DFT results

We ran BEEF-vdW on L12 TmIn$_{3}$ and found that its E$_{f}$ is -0.33 eV/atom.

We ran PET-OMat (a learned potential that was trained on PBE), at its own relaxed structure and not DFT's on tetragonal GdC$_{2}$ [#139] and found that its E$_{f}$ is -0.21 eV/atom. In the lab, GdC2 (I4/mmm) shows a formation enthalpy of -0.361 eV/atom (298 K).

When hexagonal EuIn$_{2}$As$_{2}$ [#194] is calculated with B3LYP, the mean atomic volume is 29.6 Å3/atom. Experiment gives it a volume of 27.42 Å³/atom (90 K, diffraction).

When CsCl-type HfRu is calculated with DFT-PBEsol, the E$_{f}$ is -0.77 eV/atom. Experimentally, it has a formation enthalpy of -184 kJ/mol (by calorimetry).

We ran MS2 on BiCuOSe [P4/nmm] and found that its elastic stiffness coefficient c$_{33}$ is 101 GPa, its elastic stiffness coefficient c$_{44}$ is 32.1 GPa and its elastic stiffness coefficient c$_{66}$ is 46.4 GPa.

When tetragonal Zr$_{2}$Ag [#139] is calculated with r2SCAN+D4, the mean atomic volume is 21.2 Å3/atom. Measurements on it find a volume of 21.08 Å³/atom (diffraction).

We ran optB86b-vdW on ilmenite (FeTiO$_{3}$) and found that its Fe spin moment is 3.35 μ_B. Experiment gives FeTiO3 (R-3) an ordered moment of 4 μB (for Fe, approximate, neutron diffraction).

When SrCu2O2 [I41/amd] is calculated with DFT-HSE06, the cell parameter a is 5.498 Å and the unit-cell parameter c is 9.792 Å. Experiment gives SrCu2O2 (I41/amd) a = 5.48 Å (single crystal, X-ray diffraction).

When orthorhombic Ba$_{3}$GeS$_{5}$ [#62] is calculated with BLYP, the cell parameter a is 12.511 Å, the unit-cell parameter b is 9.712 Å and the unit-cell parameter c is 9.012 Å. Measurements on Ba3GeS5 (Pnma) find a = 12.053, b = 9.55, c = 8.598 Å (296 K, diffraction, on the paper's own axes).

When β-RuP4 [P-1] is calculated with DFT-PBEsol, the mean atomic volume is 15.3 Å3/atom. In experiments on it, the volume is 15.44 Å³/atom (diffraction).

We ran MS2 on orthorhombic Ag$_{2}$CrO$_{4}$ [#62] and found that its E$_{f}$ is -0.99 eV/atom. When it is measured, the formation enthalpy is -712.1 kJ/mol, or -1.054 eV/atom (298 K).

We ran HSEsol on cubic LaIn$_{3}$ [#221] and found that its cell parameter a is 4.711 Å. As measured, it has a = 4.732 Å.